Simulation summary

formula, space group, case, theory, calculated minimum direct energy gap [eV], observed
InGaN2, "P3m1, No. 156", lattice fixed to that of InAlN2, PBE0, 2.264, "In0.5Ga0.5N (alloy, wurtzite, P63mc): band gap = 1.75 eV (film, 295 K, optical absorption)"
KZnAs, "P63/mmc, No. 194", under uniaxial strain of +1% in the [0001] direction, HSE06@PBE, 1.183, -
zinc-blende GaAs, F-43m, -, DFT-PBEsol, 0.409, band gap = 1.43 eV (zincblende)
Cd2SSe, "P-4m2, No. 115", "-2.4% (001) biaxial strain, out-of-plane dimension fixed", DFT-PBE, 0.780, -
cubic BaF2, "Fm-3m, No. 225", under uniaxial strain of -1.2% in the [001] direction, B3LYP, 9.199, "unstrained BaF2 (fluorite, Fm-3m): smallest direct gap = 11.0 eV (single crystal, Γ15-Γ1 interband transition, above exciton peak, reflection spectra)"
BN, "P-6m2, No. 187", -, GW (G₀W₀@PBE), 6.108, "BN (hexagonal (layered), P63/mmc): smallest direct gap = 6.42 eV (film, 300 K, photocurrent excitation spectroscopy)"
GaP, -, at p = 0.5 GPa, DFT-PBEsol, 1.852, "GaP (zincblende, F-43m) at ambient pressure: smallest direct gap = 2.78 eV (300 K, at zone centre)"
NiAs-type MgS, -, -, DFT-PBE, 3.437, -
half-Heusler LiZnAs, -, -, DFT-PBEsol, 0.654, "band gap = 1.51 eV (300 K, optical absorption edge)"
wurtzite CdSe, "P63mc, No. 186", at p = 4 GPa, DFT (LDA), 0.581, CdSe (P63mc) at ambient pressure: band gap = 1.7 eV (300 K)
AlBN2, "R3m, No. 160", -, mBJ, 5.370, -
rutile SnO2, P42/mnm, at 1.5 GPa, PBE0@PBE, 3.525, SnO2 (P42/mnm) at ambient pressure: band gap = 3.47 eV (298 K)
rock-salt BaS, -, +0.5% isotropic strain within the (001) plane, PW91, 2.342, "unstrained BaS (NaCl structure, Fm-3m): smallest direct gap = 3.94 eV (2 K, at X)"
NaCl-type BaSe, -, "uniaxial ε_[110] = -1.5%, ε⊥ = 0", HSE06@PBE, 2.876, "unstrained BaSe (NaCl type, Fm-3m): smallest direct gap = 3.66 eV (single crystal, 2 K, direct gap at X point)"
wurtzite ZnS, -, at p = 5 GPa, HSE06@PBE, 3.760, "ZnS (2H, P63mc) at ambient pressure: band gap = 3.91 eV (2 K, gap at Gamma)"
AlSb, F-43m, +1.5% biaxial strain in the (001) plane, GW (G₀W₀@PBE), 2.056, "unstrained AlSb (zincblende, F-43m): smallest direct gap = 2.2 eV (300 K)"